2H-WSe2 in P63/mmc, at 1.5 GPa
functional: PET-OMAD-S+D3(BJ) (machine-learned potential)
remark: without LO-TO splitting
top optical phonon: 316 cm-1
lab value: WSe2 (P63/mmc) at ambient pressure: highest zone-centre phonon = 310 cm⁻¹ (resonant Raman scattering)

tetragonal YNi₂Ge₂ in I4/mmm
functional: DFT-PBE
density of states within about 0.2 eV of the Fermi level: 0.671 states/eV per atom

tetragonal Cu₂Fe₂PAs in P4mm
functional: DFT-PBEsol
density: 8.126 g/cm³
mean distance to the nearest neighbour: 2.259 Å
lattice constant a: 3.382 Å
lattice constant c: 6.159 Å
mean distance from the Fe site to its first shell of neighbours: 2.616 Å

cubic CaHg₃ in Pm-3m
functional: DFT (r2SCAN)
volume: 25.2 Å³/atom

KBr, sheet
functional: DFT (LDA)
ionization energy: 5.94 eV

cubic CsPbI₃ in Pm-3m, P = 2 GPa
functional: DFT (LDA)
lattice constant a: 5.968 Å
density: 5.632 g/cm³
mean distance to the nearest neighbour: 3.231 Å
lab value: CsPbI3 (cubic perovskite, Pm-3m) at ambient pressure: a = 6.289 Å

orthorhombic SnSi₂ in Imma, strained +3% in shear between [100] and [001]
functional: DFT-PBE
mean distance to the nearest neighbour: 2.452 Å
shortest distance from Sn to its first shell of neighbours: 2.618 Å
longest distance from Sn to its first shell of neighbours: 2.809 Å

monoclinic HgZnSnSe₂S₂ in C2
functional: PET-OMAD-S (machine-learned potential)
energy of formation: -0.40 eV/atom